Calculated properties

Experiment gives Mo2N (I41/amd) at ambient pressure a volume of 11.76 Å³/atom (diffraction). At the HSE level, Mo2N in R-3m (at 4 GPa) shows an atomic volume of 11.6 Å^3/atom.

At the GGA-PBEsol level, La4O in Pm-3m (-1.6% biaxial strain in the (110) plane) shows an atomic volume of 25.9 Å^3/atom.

At the MACE-MPA-0 (machine-learned potential) level, HgZnS2 in Pna21 shows an atomic volume of 23.2 Å^3/atom.

According to HSE, Cr₂PdNi₃P₃ in Amm2 has an atomic volume of 12.1 Å^3/atom.

At the GGA-PBEsol level, Bi₃InO in Pm-3m shows an atomic volume of 24.5 Å^3/atom.

According to HSE, Hf2Pt2ZnHg in P-1 has an atomic volume of 18.0 Å^3/atom.

At the r2SCAN+D3(BJ) level, LaFI₂ in P6₃/mmc shows an atomic volume of 31.4 Å^3/atom.

At the r²SCAN level, Cs₅RbCl₂Br₄ in C2/m shows an atomic volume of 45.8 Å^3/atom.

At the MACE-MPA-0 (machine-learned potential) level, ordered Hf₀.₅Zr₀.₅Mo₂ in F-43m shows an atomic volume of 18.1 Å^3/atom.

As measured, SrSnO3 (Pnma) has a volume of 13.13 Å³/atom (diffraction). At the SevenNet-0 (machine-learned potential) level, SrSnO3 in Cmcm shows an atomic volume of 13.8 Å^3/atom.

At the PET-OMat-S (machine-learned potential) level, TaAuCuZn in F-43m shows an atomic volume of 15.7 Å^3/atom.

According to GGA-PBEsol, MoHf₂C₃ in P3m1 has an atomic volume of 14.4 Å^3/atom.

At the LDA level, Cd3Mg2Te5 in Imm2 shows an atomic volume of 33.4 Å^3/atom.

Measurements on unstrained La2O3 (Ia-3) find a volume of 18.62 Å³/atom (diffraction). According to GGA-PBEsol, hexagonal La₂O₃ in P-3m1 (-1.5% uniaxial strain along [11-20]) has an atomic volume of 15.9 Å^3/atom.

At the GGA-PBEsol level, CsRbOsO₂F₄ in Cm (+1.5% biaxial strain in the (001) plane) shows an atomic volume of 17.9 Å^3/atom.

According to MACE-MPA-0 (machine-learned potential), TiW₅Si₄ in P4/mmm has an atomic volume of 14.5 Å^3/atom.

At the r²SCAN level, Hg₇SeTe₆ in R3m shows an atomic volume of 34.6 Å^3/atom.

According to revTPSS, SrZn₂N₂ in P-3m1 has an atomic volume of 13.5 Å^3/atom.

According to LAK, CaMgZnAl in F-43m has an atomic volume of 21.4 Å^3/atom.

According to BEEF-vdW, Ba4CoCuAg2N2 in I4/mmm has an atomic volume of 25.3 Å^3/atom.

At the r²SCAN level, In₃AlSb₃As in Pmm2 shows an atomic volume of 31.8 Å^3/atom.

According to r²SCAN, LiTlSSe in Cc has an atomic volume of 25.5 Å^3/atom.

At the HSE level, Ag₂HgSiSe₃Te in Cm (+0.75% biaxial strain in the (001) plane) shows an atomic volume of 27.5 Å^3/atom.

At the LDA level, Cd2STe in Cm (remark: doubtful: it relaxed to a cell whose proportions differ from the given one's by over 8%) shows an atomic volume of 23.0 Å^3/atom.

According to GGA-PBEsol, K₂LiGaF₆ in Fm-3m has an atomic volume of 12.5 Å^3/atom.

According to HSE, Li₂MgBr₄ in Cmmm has an atomic volume of 23.9 Å^3/atom.

At the r²SCAN level, YTlSSe in P-6m2 shows an atomic volume of 27.6 Å^3/atom.

At the GGA-PBEsol level, Li2PbGeTe3Se in Cm shows an atomic volume of 27.7 Å^3/atom.

According to LDA, ordered Ba₀.₅Ca₀.₅ in Cmmm has an atomic volume of 44.7 Å^3/atom.

At the HSE level, Cu₃In in Pm-3m shows an atomic volume of 14.3 Å^3/atom.

At the HISS level, Zr2CoNi in P21/m (at 12 GPa) shows an atomic volume of 15.0 Å^3/atom.

According to r2SCAN+D3(BJ), Mg5CdZn4Sn2 in I4/mmm has an atomic volume of 19.1 Å^3/atom.